Q: What does r2SCAN give for monoclinic Hf₂CrMn₂Fe [C2/m, #12] (remark: doubtful)?
A: The DOS within ~0.2 eV of EF is 0.611 states/eV per atom, the spin polarization near EF is 33.80 % and the highest spin magnetic moment among all atomic sites is 2.809 μ_B.

Q: What does SCAN give for CrB-type ScSi [Cmcm]?
A: The DOS within ~0.2 eV of EF is 0.480 states/eV per atom and the average electron speed at the Fermi level is 4.541 10⁵ m/s.

Task: estimate the HSE06 result for InB4P5 [R3m].
Answer: DOS within ~0.2 eV of EF 0.097 states/eV per atom

Q: What does LDA (VWN) give for trigonal SnSiGe₂ [P3m1, #156]?
A: The DOS within ~0.2 eV of EF is 0.100 states/eV per atom.

Task: estimate the optPBE-vdW result for W5Mo4 [I4/mmm] (at 10 GPa).
Answer: DOS within ~0.2 eV of EF 0.525 states/eV per atom

Q: What does vdW-DF2 give for tetragonal WIr [P4/mmm, #123]?
A: The DOS within ~0.2 eV of EF is 0.466 states/eV per atom and the average electron speed at the Fermi level is 7.552 10⁵ m/s.

Task: estimate the r2SCAN+rVV10+SOC result for monoclinic Sc₄AsSb₂Bi [P2/m, #10] (-1.2% (001) biaxial strain).
Answer: DOS within ~0.2 eV of EF 0.161 states/eV per atom

Task: estimate the rVV10 result for tetragonal TiNbMoZn [P4mm, #99] (under uniaxial strain of -3% in the [001] direction).
Answer: DOS within ~0.2 eV of EF 0.840 states/eV per atom, average electron speed at the Fermi level 2.812 10⁵ m/s, E(ε) − E(0) 8.069 meV atom⁻¹ and uniaxial stress σ (positive in tension) -5.148 GPa

Task: estimate the AM05 result for tetragonal NbPt₃ [P4/mmm, #123] (with the lattice vectors of MoPt₃).
Answer: DOS within ~0.2 eV of EF 0.765 states/eV per atom and average electron speed at the Fermi level 5.666 10⁵ m/s

Task: estimate the HSE06 result for trigonal NiRu₂ [P3̄m1, #164].
Answer: DOS within ~0.2 eV of EF 0.965 states/eV per atom and average electron speed at the Fermi level 5.181 10⁵ m/s

Task: estimate the HSE12s+SOC result for hexagonal TaCoGe [P6₃mc, #186] (remark: doubtful: the average over energy may be far from the value at the Fermi level itself, and can even change the other way).
Answer: DOS within ~0.2 eV of EF 0.220 states/eV per atom

Q: What does HSE06 give for tetragonal MgV₂Rh₃ [P4/mmm, #123]?
A: The DOS within ~0.2 eV of EF is 0.690 states/eV per atom, the VRH shear modulus G is 56.37 GPa, the VRH Young's modulus is 151.6 GPa, the elastic constant C11 is 222.5 GPa, the elastic constant C12 is 160.2 GPa and the elastic constant C13 is 117.2 GPa.

Q: What does PBEsol give for MgZn4Al2 [C2/m] (remark: doubtful)?
A: The DOS within ~0.2 eV of EF is 0.316 states/eV per atom.

Q: What does LDA give for rhombohedral In₂Ga₂NAs₃ [R3m, #160]?
A: The DOS within ~0.2 eV of EF is 0.141 states/eV per atom.

Task: estimate the r2SCAN result for cubic Li₃Al [Fm3̄m, #225].
Answer: DOS within ~0.2 eV of EF 0.391 states/eV per atom and average electron speed at the Fermi level 8.590 10⁵ m/s

Q: What does PBEsol give for trigonal In₂Se (indium(I) selenide) [P3̄m1, #164]?
A: The DOS within ~0.2 eV of EF is 0.311 states/eV per atom and the average electron speed at the Fermi level is 8.531 10⁵ m/s.

Task: estimate the r2SCAN result for tetragonal Sr₄ZnIn [P4/mmm, #123] (uniaxial [001] strain of +2.4%, laterally clamped).
Answer: DOS within ~0.2 eV of EF 0.796 states/eV per atom, E(ε) − E(0) 2.431 meV atom⁻¹ and uniaxial stress σ (positive in tension) 0.713 GPa

Task: estimate the PBEsol result for tetragonal Ba₄Hg [I4/m, #87] (with the lattice vectors of Ba₄Zn).
Answer: DOS within ~0.2 eV of EF 1.207 states/eV per atom

Task: estimate the TM result for hexagonal NbGe [P6₃/mmc, #194] (with the lattice vectors of HfGe).
Answer: DOS within ~0.2 eV of EF 0.991 states/eV per atom and average electron speed at the Fermi level 4.145 10⁵ m/s

Task: estimate the LDA result for PdIn [Pm-3m] (+1.6% uniaxial strain along [110]).
Answer: DOS within ~0.2 eV of EF 0.342 states/eV per atom, average electron speed at the Fermi level 10.09 10⁵ m/s, E(ε) − E(0) 0.974 meV atom⁻¹ and uniaxial stress σ (positive in tension) 1.616 GPa

Q: What does HSE06 give for V2ZnN [R-3m] (on the lattice of Ti2ZnN)?
A: The DOS within ~0.2 eV of EF is 0.457 states/eV per atom and the average electron speed at the Fermi level is 4.032 10⁵ m/s.

Q: What does WC give for trigonal Nb₆CN₂ [P3̄1m, #162]?
A: The DOS within ~0.2 eV of EF is 0.369 states/eV per atom.

In experiments on LaCo2P2 (I4/mmm), the ordered moment is 0.44 μB (for Co, by neutron diffraction, on a polycrystal).
Task: estimate the vdW-DF2 result for ThCr2Si2-type LaCo₂P₂ [I4/mmm, #139] (at 6 GPa).
Answer: DOS within ~0.2 eV of EF 0.776 states/eV per atom, spin polarization near EF 33.79 % and highest spin magnetic moment among all atomic sites 0.420 μ_B

Task: estimate the PBEsol result for NiIn2 [Fm-3m] (+2% biaxial strain in the (001) plane).
Answer: DOS within ~0.2 eV of EF 0.452 states/eV per atom, average electron speed at the Fermi level 9.475 10⁵ m/s, E(ε) − E(0) 7.936 meV atom⁻¹ and average in-plane stress (σxx + σyy)/2 (tensile > 0) 3.131 GPa